- TiTaRu2Ga4 (space group P4mm): r2SCAN volume per atom 15.8 A^3/atom
- RuRhCo2Al4 (space group I4/mmm, #139), +1.5% biaxial strain in the (001) plane: r2SCAN out-of-plane strain ε_⊥ for the (001) orientation -0.914 %
- CmPt2 (space group Fd-3m, #227), at 6 GPa: N12 volume per atom 18.2 A^3/atom
- cubic caesium lead fluoride: MACE-MPA-0 (machine-learned potential) volume per atom 23.7 A^3/atom [measured: volume 21.77 Å³/atom (diffraction)]
- C10H12N2S4 (space group P-1): HSE06+D3(BJ) calculated minimum direct band gap 3.954 eV
- RhCu7 (space group P2/m, #10): PET-OMat-S (machine-learned potential) bulk elastic modulus 154 GPa
- CSe2 (space group P42/mnm), at 1 GPa: r²SCAN+D3(BJ) calculated minimum direct band gap 2.143 eV
- Ba2SrY3Ag3Sn3 (space group Imm2): r2SCAN density of electronic states g(E) within roughly 0.4 eV on either side of the Fermi level 0.529 states/eV per atom
- PtAg2Sn4 (space group C2/m): r2SCAN calculated energy band gap 0.00 eV
- CdPb4S4Se (space group R3m, #160), +1.5% uniaxial strain along [11-20]: HSE06 calculated minimum direct band gap 1.024 eV
- Ti2ZrMoS8 (space group P2/m, #10), on the lattice of Ti2ZrMoSe8: LDA net magnetization 0.09 Bohr magnetons per atom
- chalcopyrite AuInS2: revTPSS (remark: doubtful: it includes the strain energy of another functional's geometry) formation energy per atom -0.16 eV per atom